rhombohedral Li4AgCl5 (R-3m, rhombohedral), substitutional mercury impurity at the lithium site (site 2 of 2), 1 out of 12 by PBE+D3 (remark: doubtful: it includes the strain energy of another functional's geometry) → ΔE_sub 4.1 eV
1T-hafnium disulfide (P-3m1, trigonal), atomically thin sheet, 1-layer by DFT (LDA) → conduction band minimum below the vacuum level 5.4 eV
cubic cobalt ferrite (CoFe2O4) (Fd-3m, cubic) by DFT-PBEsol → average volume per atom 9 Å³ per atom
trigonal Ag2Cr3SeS5Te (P3, trigonal) by rev-vdW-DF2 (remark: doubtful: it includes the strain energy of another functional's geometry) → mixing enthalpy with respect to P-62m Ag2Cr3S6Te and P-62m Ag2Cr3Se6Te -2.788 meV/atom
rhombohedral In6PAs4Sb (R3, rhombohedral), substitutional germanium impurity at the arsenic site (site 2 of 2), 1 out of 8 by DFT-PBE → cell length a 7.569 angstrom, lattice parameter c 21.70 angstrom, ⟨d⟩ from the doped site to its 4 NNs 2.642 angstrom, relative change in mean atomic volume 0.116 %
matlockite-type lanthanum oxychloride(100), 6.1 Å thick film by MACE-MPA-0 (machine-learned potential) → E_surf 0.8 J m⁻²
hexagonal ordered Pd2Ge0.5Si0.5 (P-6, hexagonal) by DFT-r2SCAN → density of states within about 0.4 eV of the Fermi energy 0.224 states/eV per atom
trigonal bismuth monotelluride (BiTe) (P-3m1, trigonal) by LDA (VWN) → theoretical energy gap between occupied and unoccupied states 0.111 eV
monoclinic BiSb3Se2Te4 (Cm, monoclinic), neutral vacant antimony site (site 1 of 3), pure-element reservoirs, 30-atom supercell by PBE+D3 (remark: doubtful: it includes the strain energy of another functional's geometry) → formation energy 1.6 eV
orthorhombic WTi3O8 (Cmmm, orthorhombic), neutral vacant titanium site (site 1 of 2), 24-atom supercell by PBEsol+U → cell spin magnetic moment 0.001 Bohr magnetons, maximum spin magnetic moment on a single atom 0.000 Bohr magnetons
YNbO4 (P21), neutral O vacancy (site 1 of 4), 24-atom cell, from the pure elements by DFT (LDA) (remark: doubtful: it includes the strain energy of another functional's geometry) → formation energy 5.8 eV
trigonal ordered HfTe0.5Se1.5 (P-3m1, trigonal), atomically thin sheet, 2L by PBE+D3(BJ) → energy of cleavage 0.5 J m⁻²
monoclinic ordered Zr0.5Ti0.5O2(001) (C2/m, monoclinic), 14.5 Å thick film by DFT-PBE (remark: doubtful: it includes the strain energy of another functional's geometry) → E_surf 0.7 J m⁻²
monoclinic hafnium tetrachloride (HfCl4) (P2/c, monoclinic) by SevenNet-0+D3(BJ) (machine-learned potential) → E_form -2.0 eV/atom [observed: formation enthalpy = -991 kJ/mol, or -2.05 eV/atom]
tetragonal Ba3In2O6(101) (I4/mmm, tetragonal), 8.2 Å thick film by rev-vdW-DF2 → theoretical energy gap 1.1 eV [observed: bulk Ba3In2O6 (tetragonal, I4/mmm): band gap = 2.8 eV (powder)]
KSrCO3F (P-6m2), (11-20) surface, 5.2 Å film by DFT-PBEsol → E_surf 0.5 J m⁻²
rhombohedral LuAP (LuAlO3) (R-3c, rhombohedral) by DFT-PBE → E_form -3.2 eV/atom
body-centered cubic molybdenum(110), 11.2 Å thick film by DFT-r2SCAN → theoretical energy gap 0.0 eV [observed: bulk Mo (Im-3m): band gap = 0 eV (a metal, no gap)]
In6Te2SeS3 (Cm) by r2SCAN+D4 → average volume per atom 30 Å³ per atom
SrCo2As2 (I4/mmm), (101) surface, 11.1 Å film by PET-OMat-S (machine-learned potential) → E_surf 0.8 J m⁻²
tetragonal ordered Sn0.5Si0.5(100) (I-4m2, tetragonal), 8.0 Å thick film by RPBE → theoretical energy gap 0.0 eV
zinc-blende gallium bismuthide(110), 11.2 Å thick film by DFT-r2SCAN (remark: doubtful: it includes the strain energy of another functional's geometry) → E_surf 0.4 J m⁻²
β-quartz silica by DFT-PBEsol → electron effective mass m* 0.52 m0 [observed: SiO2 (amorphous): electron mass = 0.5 m_e (film, tunnelling effective mass, thermally grown thin oxide, Fowler-Nordheim tunnelling)]
ZnSiCS (R3m), (11-20) surface, 6.6 Å film by DFT-PBEsol → conduction band minimum below the vacuum level 3.9 eV